DFT results

## SnHfSe4 (Cmmm)
DFT (PBEsol) results
frequency of the lowest Γ-point optical mode (negative values denote imaginary frequencies): -43.59 cm^-1

## ZrCdCs2O4 (I-4)
r²SCAN+D3(BJ) results
cell volume per atom: 21.4 Å³ per atom

## CaF2 (Pnma)
r²SCAN+D3(BJ) results
calculated direct band gap: 8.583 eV
experiment: CaF2 (fluorite, Fm-3m): smallest direct gap = 11.7 eV (single crystal, Γ15-Γ1 interband transition, above exciton peak, reflection spectra)

## Au2Ga2Te3Se (C2), -3.6% biaxial strain in the (001) plane, other dimensions held
DFT (r2SCAN) results
remark: doubtful: the gap is so narrow that the bands may be crossed or inverted
calculated band-gap energy: 0.04 eV

## SrGe2Bi (P4/mmm)
LAK results
calculated band-gap energy: 0.00 eV

## GaInTi2 (P4/mmm), on the lattice of Ti2InAl
DFT (r2SCAN) results
electronic DOS in a window of about ±0.2 eV centered on the Fermi energy: 0.638 states/eV per atom
average electron speed at the Fermi level: 3.755 10⁵ m/s
isotropically averaged Drude plasma energy: 4.135 eV
free-carrier plasma energy in the ab plane: 4.802 eV
c-axis Drude plasma frequency: 2.272 eV
direction-averaged resistivity scaling figure of merit (ρ_0λ): 12.58 10⁻¹⁶ Ω m²

## Cd2SrRb2S4 (C2/m), +2% biaxial strain in the (001) plane
DD-RSH-CAM results
calculated band-gap energy: 3.52 eV

## IrHfCa (P4/nmm)
rev-vdW-DF2 results
electronic DOS in a window of about ±0.2 eV centered on the Fermi energy: 1.054 states/eV per atom

## Zn2Mg3Se5 (R-3m)
DFT (r2SCAN) results
frequency of the lowest Γ-point optical mode (negative values denote imaginary frequencies): 42.24 cm^-1

## Sc4HgAs4Se (R3m), +3% uniaxial strain along [11-20]
revPBE0+SOC results
calculated band-gap energy: 2.73 eV

## ferroelectric TaLiO3, -1.6% biaxial strain in the (10-10) plane
DFT (PBEsol) results
remark: without LO-TO splitting
highest phonon wavenumber at q = 0 (without LO–TO splitting): 915 cm^-1

## MoZnN2 (P63mc), +3% biaxial strain in the (10-10) plane, other dimensions held
DFT (PBEsol) results
electronic DOS in a window of about ±0.2 eV centered on the Fermi energy: 0.063 states/eV per atom
total energy per atom referenced to zero strain: 35.25 meV per atom
average of the two in-plane principal stresses (tension taken as positive): 16.69 GPa

## GaSCl (R3m)
rev-vdW-DF2 results
cell volume per atom: 23.4 Å³ per atom

## LuLaS2 (R3m)
PET-OMat-S (machine-learned potential) results
remark: without LO-TO splitting
highest phonon wavenumber at q = 0 (without LO–TO splitting): 297 cm^-1

## stannite Cu2MnSnSe4 (I-42m)
DFT (PBEsol) results
cell volume per atom: 22.8 Å³ per atom

## TiSi5Mo2Ru4 (I4/mmm)
rMS-RPBEl results
ΔE_f: -0.56 eV per atom

## Ba3Ga4O9 (R-3m)
MACE-MPA-0 (machine-learned potential) results
frequency of the lowest Γ-point optical mode (negative values denote imaginary frequencies): -72.25 cm^-1

## RbKCd2Cl4Br2 (I4/mmm)
HLE17 results
CBM effective mass: 0.28 m_e

## InZr2Mg (Fm-3m)
r²SCAN-L results
cell volume per atom: 21.8 Å³ per atom

## Mn2Fe2Ni (I4mm), +0.5% uniaxial strain along [001]
DFT (PBEsol) results
remark: doubtful
electronic DOS in a window of about ±0.2 eV centered on the Fermi energy: 1.046 states/eV per atom
DOS spin polarization near E_F: 25.43 %
largest local magnetic moment (spin contribution): 2.308 μB
total energy per atom referenced to zero strain: 0.199 meV per atom
uniaxial normal stress (compression negative): 1.213 GPa

## ZnGaInO4 (R3m), -1.5% uniaxial strain along [1-100]
PET-OMat-S (machine-learned potential) results
cell volume per atom: 12.1 Å³ per atom

## Ba3As2O8 (R-3m)
r²SCAN+D3(BJ) results
frequency of the lowest Γ-point optical mode (negative values denote imaginary frequencies): 52.01 cm^-1
direction-averaged optical dielectric constant: 3.307
long-wavelength index of refraction (isotropic average): 1.819
birefringence Δn (n_e − n_o): 0.018

## VNbCa3O8 (Cm)
r²SCAN0 results
calculated band-gap energy: 6.43 eV

## IrBaF6 (R-3m), -0.75% biaxial strain in the (11-20) plane
DFT (r2SCAN) results
remark: doubtful: the cells may be in different spin or electronic states, so their differences needn't come from the stated change
frequency of the lowest Γ-point optical mode (negative values denote imaginary frequencies): -49.66 cm^-1

## ε-InAu3, at 6 GPa
rMS-RPBEl results
calculated band-gap energy: 0.00 eV

## Mo (R-3m)
HISS results
calculated band-gap energy: 0.00 eV
experiment: Mo (Im-3m): band gap = 0 eV (a metal, no gap)

## Al4Zn3La2Ag (P-4m2)
DFT (PBEsol) results
elastic tensor component C33: 113.7 GPa
elastic tensor component C44: 60.38 GPa
Hill-averaged Poisson ratio: 0.265
polycrystalline P-wave velocity: 4.939 km s⁻¹
polycrystalline transverse sound velocity: 2.794 km s⁻¹
Debye temperature from elastic constants: 342.3 K

## NbRb2SeI2Br3 (Fmm2)
mBEEF results
remark: doubtful
harmonic mean of the directional hole effective masses: 1.387 m_e

## BeTe (P42/mnm), -2% uniaxial strain along [110]
r²SCAN+D4 results
frequency of the lowest Γ-point optical mode (negative values denote imaginary frequencies): 18.15 cm^-1
direction-averaged optical dielectric constant: 6.580
long-wavelength index of refraction (isotropic average): 2.565
experiment: unstrained BeTe (F-43m): refractive index = 2.65 (at 589 nm); unstrained BeTe (zinc blende, F-43m): electronic permittivity = 7 (298 K, infrared reflection)

## Ti3HfN4 (Pmmm)
HISS results
electronic DOS in a window of about ±0.2 eV centered on the Fermi energy: 0.284 states/eV per atom

## Be3HgS3Se (R3m), +2% uniaxial strain along [11-20]
DFT (r2SCAN) results
frequency of the lowest Γ-point optical mode (negative values denote imaginary frequencies): 35.99 cm^-1
direction-averaged optical dielectric constant: 5.906
long-wavelength index of refraction (isotropic average): 2.430

## Mg6IrRh2Cu3 (C2/m)
DFT (r2SCAN) results
cell volume per atom: 14.8 Å³ per atom